Simulation summary

triclinic CsGaTe2 in P-1 / r²SCAN (remark: without LO-TO splitting) / highest zone-center phonon frequency 232 cm-1
orthorhombic dicalcium cuprate (Ca2CuO3) in Immm / r²SCAN / lattice constant a 3.248 Å / lattice constant b 3.785 Å / lattice constant c 12.10 Å / density 4.281 g/cm³ / mean distance to the nearest neighbour 2.046 Å / mean distance from Cu to its 4 nearest neighbours 1.915 Å; vs expt.: a = 3.259, b = 3.779, c = 12.239 Å (diffraction, on the paper's own axes), density 4.21 g/cm³ (single crystal, X-ray density)
tetragonal Sc4Ti2MgZnN2 in I4/mmm / MACE-MPA-0 (machine-learned potential) / volume 16.7 Å³/atom
PdSe2Br6 in P-1, at 2 GPa / evGW@r2SCAN / calculated smallest direct gap 2.431 eV
cubic ordered W0.5Mo0.5 in Fd-3m / HSE03 / calculated band gap 0.00 eV
rhombohedral Al7As5Sb2 in R3m / HSE / volume 24.7 Å³/atom
trigonal Sn2GeSe3 in P3m1, -0.8% (11-20) biaxial strain / MACE-MPA-0 (machine-learned potential) (remark: without LO-TO splitting) / highest zone-center phonon frequency 167 cm-1
tetragonal BaAuSi3 in I4mm / WC / density of states within about 0.2 eV of the Fermi level 0.247 states/eV per atom
tetragonal Pt2PdGa in P4/mmm / HISS+SOC / calculated band gap 0.00 eV
monoclinic Sr2H4SeS3 in Cm, ε_[001] = -3%, uniaxial / GW (G0W0@r2SCAN) / calculated band gap 5.47 eV
cubic ordered RbCl0.25Br0.75 in Pm-3m, ε_[110] = -1.2%, uniaxial / WC / calculated smallest direct gap 4.319 eV
tetragonal Ba4MgAl in P4/mmm / GGA-PBEsol / elastic constant C33 17.73 GPa / elastic constant C44 11.43 GPa / Poisson's ratio (Hill average) 0.202 / longitudinal speed of sound in a polycrystal 2.705 km/s / transverse speed of sound in a polycrystal 1.654 km/s / elastic Debye temperature 154.3 K
BeHg2ZnS4 in P3m1 / r²SCAN / formation energy -0.56 eV/atom
monoclinic InSbTe2Se in P2_1/m / r2SCAN+D3(BJ) / density 5.573 g/cm³ / mean distance to the nearest neighbour 2.686 Å / lattice constant a 6.528 Å / lattice constant b 6.127 Å / lattice constant c 8.610 Å / β of the conventional cell 99.00 °
rhombohedral ordered Si0.5Ge0.25Sn0.25 in R-3m / r2SCAN+SOC / volume 24.3 Å³/atom
PdPt5Ag2 in Immm / r²SCAN (remark: without LO-TO splitting) / highest zone-center phonon frequency 214 cm-1
tetragonal BaCaW2O8 in I-4 / DFT-LDA (remark: doubtful) / hole mass (harmonic mean over directions) 2.252 m_e
tetragonal Nb5W3 in P4/mmm / PET-OMAD-S (machine-learned potential) / elastic constant C44 48.85 GPa / Poisson's ratio (Hill average) 0.372 / longitudinal speed of sound in a polycrystal 4.595 km/s / transverse speed of sound in a polycrystal 2.075 km/s / elastic Debye temperature 272.0 K
rhombohedral ordered AlP0.6Sb0.4 in R3m / PET-OMat-S (machine-learned potential) / elastic constant C44 30.50 GPa / Poisson's ratio (Hill average) 0.270 / Vickers hardness (empirical estimate) 5.175 GPa / longitudinal speed of sound in a polycrystal 5.812 km/s / transverse speed of sound in a polycrystal 3.261 km/s / elastic Debye temperature 373.1 K
rhombohedral LiSnAs in R-3m / r²SCAN / volume 22.3 Å³/atom
magnesite (magnesium carbonate) in R-3c / GLLB-SC / hole mass (harmonic mean over directions) 3.451 m_e
cubic ordered Sc0.75Al0.25N in Pm-3m, (001) in-plane biaxial strain of +4.5%, no out-of-plane cell relaxation / r²SCAN / energy relative to the unstrained cell 61.10 meV/atom / mean in-plane stress, positive in tension 18.14 GPa
tetragonal Zr2Ag3 in P4/nmm / MACE-MPA-0 (machine-learned potential) (remark: without LO-TO splitting) / highest zone-center phonon frequency 188 cm-1
monoclinic Cu2Ga2SeS3 in C2 / DFT-LDA / energy of mixing from CuGaSe2 and CuGaS2 in the I-42d structure 2.951 meV/atom
triclinic copper selenite (CuSeO3) in P-1, at a pressure of 8 GPa / r2SCAN+D4 (remark: not the ground state) / net magnetic moment 0.20 μB/atom; vs expt.: CuSeO3 (Pnma) at ambient pressure: saturation moment per atom 0.14 μB (powder, magnetometry)
trigonal BaSi2 in P-3m1, +0.75% biaxial strain in the (10-10) plane / HSE / volume 25.7 Å³/atom; vs expt.: unstrained BaSi2 (P-3m1): volume 25.20 Å³/atom (diffraction)
cubic CaAu5 in F-43m / DFT-LDA / density of states within about 0.4 eV of the Fermi level 0.348 states/eV per atom
tetragonal LaYMo2B2N2 in P4mm / PET-OMat-S (machine-learned potential) / shear modulus (Hill average) 74.62 GPa / Young's modulus (Hill average) 195.2 GPa / elastic constant C11 237.2 GPa / elastic constant C12 190.4 GPa / elastic constant C13 79.87 GPa / elastic constant C33 352.3 GPa
orthorhombic PtSn2 in Pnnm / r2SCAN+D3(BJ)+SOC / density of states within about 0.2 eV of the Fermi level 0.476 states/eV per atom
orthorhombic Y2S2Se in Immm / PET-OMat-S+D3(BJ) (machine-learned potential) / bulk modulus 54 GPa
La2Ir2Ni in Immm, +3% biaxial strain in the (001) plane / HSE (remark: without LO-TO splitting) / highest zone-center phonon frequency 206 cm-1
orthorhombic Ag2MnZrSe4 in Fmm2 / optPBE-vdW / volume 27.7 Å³/atom